DFT results

Calculations on Al1 Ba3 O7 P1 (#186) with SevenNet-0 (machine-learned potential) yield a lowest optical phonon frequency at Γ (imaginary shown as negative) of -63.75 cm-1.

With SevenNet-l3i5 (machine-learned potential), we obtain for Ta1 W1 (#65) a Hill-averaged shear modulus GH of 58.86 GPa, a Young's modulus (Voigt–Reuss–Hill average) of 163.8 GPa, a Poisson's ratio from the Hill-averaged bulk and shear moduli of 0.391, a polycrystalline longitudinal elastic wave velocity vl of 4.316 km/s, a transverse sound velocity vt of the polycrystalline aggregate of 1.823 km/s and a Debye temperature derived from elastic moduli of 238.2 K.

With DFT (LDA), we obtain for ordered RbIn0.5Ga0.5Se2 (#121) (remark: without LO-TO splitting) a highest Γ-point phonon frequency of 254 cm-1.

Calculations on ordered W0.5Mo0.5STe (#156) (biaxially strained by +4.5% in the (0001) plane, cell otherwise fixed) with PBE+D3(BJ) yield an average nearest-neighbor distance ⟨dNN⟩ of 2.554 angstrom, a shortest Te–X distance (X in the first shell) of 2.736 angstrom and a maximum first-shell bond length around tellurium of 2.741 angstrom.

Calculations on Co1 Fe1 Si4 (#166) with DFT (LDA) yield a N(E) within ~0.2 eV of EF of 0.587 states/eV per atom.

Calculations on wurtzite CdTe (P63mc) with DFT-PBE yield a stiffness matrix element C33 of 65.60 GPa, a stiffness matrix element C44 of 11.58 GPa, a Poisson's ratio from the Hill-averaged bulk and shear moduli of 0.334, a polycrystalline longitudinal elastic wave velocity vl of 3.186 km/s, a transverse sound velocity vt of the polycrystalline aggregate of 1.589 km/s and a Debye temperature derived from elastic moduli of 160.1 K. In experiments on CdTe (cubic, F-43m), the Debye temperature is 162 K (300 K). In experiments on CdTe (zincblende, F-43m), the Poisson's ratio is 0.41, the longitudinal speed of sound is 3.4 km/s (300 K) and the transverse speed of sound is 1.7 km/s (300 K).

With DFT-r2SCAN, we obtain for a 2D sheet of Mg1 O1 an average nearest-neighbor distance ⟨dNN⟩ of 1.985 angstrom, a thickness excluding van der Waals radii of 0.000 angstrom, a unit cell dimension a of 2.808 angstrom and a mean distance between the magnesium site and the 4 closest atoms of 1.985 angstrom.

With rev-vdW-DF2, we obtain for H (#65) (+0.75% shear deformation between [010] and [100]) an effective mass of electrons of 0.84 m_0.

With DFT-PBE, we obtain for Mn6 Sc1 Sn6 (#191) (nonmagnetic calculation) (remark: doubtful: it includes the strain energy of another functional's geometry) an energy difference ΔE with respect to the ferromagnetically initialised state of 641.9 meV per Mn atom.

With revPBE, we obtain for Ca1 Si2 (#225) an E_form of 0.52 eV/atom. Measurements on Ca1 Si2 (C12, R-3m) find a formation enthalpy of -151 kJ/mol (298 K).

With DFT-PBEsol, we obtain for CuZr (Cm) (+1% biaxial strain in the (010) plane) a N(E) within ~0.2 eV of EF of 1.016 states/eV per atom, a ΔE vs. the undeformed cell of 1.783 meV per atom and a mean in-plane stress σ∥ (positive = tensile) of 1.699 GPa.

With EAM (force field), we obtain for γ-TiCu (ε_biax = -0.5% in the (100) plane) a ΔE vs. the undeformed cell of 0.059 meV per atom and a mean in-plane stress σ∥ (positive = tensile) of -0.166 GPa.

With HSE06@PBE, we obtain for Ga2TeSe (P3m1) a calculated band-gap energy of 0.68 eV. Measurements on GaTe0.5Se0.5 (alloy, monoclinic, C2/m) find a band gap of 1.8 eV (nanostructure, photoluminescence).

With DFT-PBE, we obtain for Co6 Hf1 Si6 Zr2 (#12) (ε_biax = +2% in the (100) plane) a maximum first-shell bond length around cobalt of 2.260 angstrom and an εzz (z normal to the (100) plane) of -1.573 %.

Calculations on Hf2MnNi (P4/mmm) with DFT-PBEsol yield a N(E) within ~0.2 eV of EF of 0.726 states/eV per atom and a Fermi-surface average of vF of 3.571 10⁵ m/s.

Calculations on Hg6 Lu1 Y1 (#166) with DFT-PBEsol yield a N(E) within ~0.2 eV of EF of 0.374 states/eV per atom.